First-principles data

With DFT (LDA), we obtain for ordered AlP0.4Sb0.6 in I-4m2, no. 119 a theoretical smallest direct gap of 0.660 eV.
Calculations on ZrGa2Si in P4/mmm, no. 123 with DFT (r2SCAN) (remark: doubtful: it relaxed to a cell whose proportions differ from the given one's by over 8%) yield a N(E) within ~0.2 eV of EF of 0.430 states/eV per atom, a mean Fermi speed of 7.328 10⁵ m/s, a direction-averaged Drude plasma frequency of 7.502 eV, an intraband plasma energy for polarisation parallel to the basal plane of 7.862 eV, an intraband plasma frequency ωp (E ∥ c) of 6.724 eV and a direction-averaged ρλ of 8.849 10⁻¹⁶ Ω m².
With evGW0@PBEsol, we obtain for Zn2SeTe in P3m1 a theoretical band gap Eg of 1.54 eV. Measurements on ZnSe0.5Te0.5 (alloy, F-43m) find a band gap of 2.12 eV.
Calculations on 3R-AgGaO2 (-3% uniaxial strain along [1-100]) with BEEF-vdW yield an energy relative to the unstrained structure of 7.051 meV atom⁻¹ and a uniaxial stress (tension positive) of -5.792 GPa.
Calculations on AuMnSb in P4/nmm with PBEsol+SOC (remark: not the ground state) yield a net magnetic moment μ of 1.04 μB/atom.
With DFT (PBEsol), we obtain for BaMoF6 in R-3, no. 148 a lowest optical phonon frequency at Γ (imaginary shown as negative) of 19.95 1/cm.
With r2SCAN+SOC, we obtain for In4Co4BiSb3 in P-43m, no. 215 an average volume per atom of 19.8 Å^3/atom.
With hybrid DFT (HSE06), we obtain for TaMoSi2 in Pmm2, no. 25 a N(E) within ~0.2 eV of EF of 0.424 states/eV per atom and a mean Fermi speed of 5.541 10⁵ m/s.
With r2SCAN+D3(BJ), we obtain for Rb2KNa3F6 in C2, no. 5 (remark: doubtful: it includes the strain energy of another functional's geometry) an energy relative to the composition-weighted average of RbNa2F3 and RbK2F3 in their Immm forms of 17.08 meV atom⁻¹.
With hybrid DFT (HSE06), we obtain for Ca2La2Ir in P4/mmm, no. 123 a theoretical band gap Eg of 0.00 eV.
Calculations on AgZnPO4 in I-4 (-1.6% biaxial strain in the (001) plane) with PBEsol+U yield a static dielectric constant of 7.0.
Calculations on RhPt3 in Pm-3m with DFT (r2SCAN) yield a lowest optical phonon frequency at Γ (imaginary shown as negative) of 126.2 1/cm.
Calculations on HfNb2VN4 in P3m1, no. 156 with PET-OMat-S (machine-learned potential) (remark: without LO-TO splitting) yield a maximum zone-center phonon frequency (no LO-TO splitting) of 651 1/cm.
With r2SCAN+D4, we obtain for Ga2AlN3 in Imm2, no. 44 (+1% biaxial strain in the (001) plane) a theoretical smallest direct gap of 2.900 eV. Measurements on Ga2AlN3 (alloy, P63mc) find a band gap of 4.09 eV (film, photoluminescence peak).
Calculations on Cs5AgCl4 in I4/mmm, no. 139 (-1.6% uniaxial strain along [001]) with DFT (PBEsol) (remark: without LO-TO splitting) yield a maximum zone-center phonon frequency (no LO-TO splitting) of 143 1/cm.
Calculations on PbSn2ZnSe4 in Cm, no. 8 with DFT (PBEsol) yield a polycrystalline shear wave velocity of 1.551 km s⁻¹ and a ΘD (elastic) of 172.3 K.
With DFT (LDA), we obtain for TlSbF6 in C2/m (remark: doubtful) an average electron effective mass of 0.99 mₑ.
Calculations on CaPbTe2 in P4/mmm with DFT (PBEsol) (remark: doubtful) yield a mean clamped-ion dielectric constant of 17.18, an orientation-averaged phonon thermal conductivity at 300 K of 3.618 W m⁻¹ K⁻¹, an in-plane (⊥ c) lattice thermal conductivity at 300 K of 3.414 W m⁻¹ K⁻¹, a c-axis lattice thermal conductivity at 300 K of 4.026 W m⁻¹ K⁻¹, a directionally averaged lattice thermal conductivity at 300 K without isotope scattering of 3.656 W m⁻¹ K⁻¹ and a directionally averaged long-wavelength refractive index of 4.146.
With CAM-B3LYP, we obtain for ordered HgS0.5Se0.5 in P3m1, no. 156 a theoretical band gap Eg of 2.48 eV.
With DFT (PBEsol), we obtain for CaGe4O9 in C2 a lowest optical phonon frequency at Γ (imaginary shown as negative) of 93.49 1/cm, a mean clamped-ion dielectric constant of 3.593 and a directionally averaged long-wavelength refractive index of 1.895.
With HISS, we obtain for TaVCSe2 in P3m1, no. 156 (on the lattice of TaNbCSe2) a theoretical band gap Eg of 0.00 eV.
With hybrid DFT (HSE06), we obtain for ordered V3W0.5Mo0.5 in Amm2, no. 38 (remark: doubtful: it includes the strain energy of another functional's geometry) an enthalpy of formation of -0.06 eV/atom.
With PET-MAD-S 1.6 (machine-learned potential), we obtain for Sr2NH in P-3m1, no. 164 an enthalpy of formation of -0.71 eV/atom.
With hybrid DFT (HSE06), we obtain for ordered Mg0.5Cd0.5Te in P-4m2, no. 115 (at 1 GPa) a theoretical smallest direct gap of 2.397 eV.
With DFT (r2SCAN), we obtain for CdZnSSe in P-4m2, no. 115 a lowest optical phonon frequency at Γ (imaginary shown as negative) of 45.10 1/cm, a mean clamped-ion dielectric constant of 6.015 and a directionally averaged long-wavelength refractive index of 2.453.
With hybrid DFT (HSE06), we obtain for InMnGaF6 in P312, no. 149 a net magnetic moment μ of 0.56 μB/atom.
With vdW-DF, we obtain for Rb2PbZnF6 in Fm-3m (at 5 GPa) an average volume per atom of 17.3 Å^3/atom.
With DFT (PBEsol), we obtain for CoAs2 in P21/c a lowest optical phonon frequency at Γ (imaginary shown as negative) of 101.5 1/cm, an orientation-averaged phonon thermal conductivity at 300 K of 26.97 W m⁻¹ K⁻¹ and a directionally averaged lattice thermal conductivity at 300 K without isotope scattering of 26.97 W m⁻¹ K⁻¹. In the lab, it shows a thermal conductivity of 11.7 W/(m K) (polycrystal, 300 K, total thermal conductivity).
With vdW-DF3-opt1, we obtain for ZnSe in Cmc2_1, no. 36 an average volume per atom of 22.2 Å^3/atom. Measurements on ZnSe (F-43m) find a volume of 22.76 Å³/atom (diffraction).
Calculations on PtS in P42/mmc with BEEF-vdW yield a theoretical smallest direct gap of 0.303 eV. Measurements on PtS (P42/mmc) find an optical gap of 0.8 eV (tetragonal, B17, polycrystal).
With hybrid DFT (HSE06), we obtain for Sc2Ti4O11 in C2/m, no. 12 a crystal density of 3.817 g/cm^3, a ⟨dNN⟩ of 1.865 Å, a length of lattice vector a of 14.96 Å, a b of 3.548 Å, a c-axis lattice parameter of 9.684 Å and a β (conventional cell) of 129.3 degrees.
With vdW-DF-cx, we obtain for Mn2FePb in P4/mmm an average volume per atom of 14.7 Å^3/atom.